DFT results

Rb4Cl3Br (space group Pmmm) by MACE-MPA-0 (machine-learned potential) (remark: without LO-TO splitting) -> top zone-centre optical mode 162 cm^-1
Sn₂Pb₄P₂O₁₃ (space group Imm2) by DFT (PBE) -> m_e* 0.22 m0
HgZn₅STe₅ (space group Cm) by PET-OMat-S (machine-learned potential) (remark: without LO-TO splitting) -> top zone-centre optical mode 239 cm^-1
GaB₇N₇P (space group Imm2) by DFT-LDA -> theoretical band gap 0.00 eV
CdZnSe2 (space group P3m1) by PBE+D3(BJ) -> hole eff. mass (directional harmonic avg.) 0.250 m0
TiV intermetallic (space group P6̄m2) by PET-MAD-S 1.6 (machine-learned potential) -> volume 15.6 Å^3/atom
Bi₄Te₃SSe₂ (space group Pm), uniaxial strain ∥ [001]: -1% by HSE06@PBE -> theoretical minimum vertical band gap 0.986 eV
AlB₄N₃As₂ (space group Cm) by GFN1-xTB (tight binding) (remark: doubtful: it relaxed to a cell whose proportions differ from the given one's by over 8%) -> theoretical minimum vertical band gap 1.246 eV
magnesium zinc telluride (MgZnTe₂) (space group P3m1), -1% isotropic strain within the (0001) plane by DFT (PBE) -> energy difference ΔE with respect to the unstrained lattice 1.541 meV per atom, average in-plane stress (σ_xx + σ_yy)/2 (tensile > 0) -0.750 GPa
MgCdZn2O4 (space group Amm2), -0.8% uniaxial strain along [010] by DFT (r2SCAN) -> theoretical minimum vertical band gap 1.155 eV
GeBi₄Te₇ (space group P3̄m1) by rev-vdW-DF2 -> unit cell dimension a 4.389 Å, lattice parameter c 23.99 Å, density ρ 7.476 g cm⁻³, mean nearest-neighbour distance 3.083 Å, minimum distance from Ge to its nearest neighbors 3.024 Å, d_max from Ge to its first coordination shell 3.024 Å; vs measured: a = 4.353, c = 23.939 Å (300 K, powder XRD), density = 7.638 g/cm³ (trigonal, calculated from X-ray cell)
ScLuSi₂O₇ (space group C2) by hybrid DFT (HSE06) -> theoretical minimum vertical band gap 6.657 eV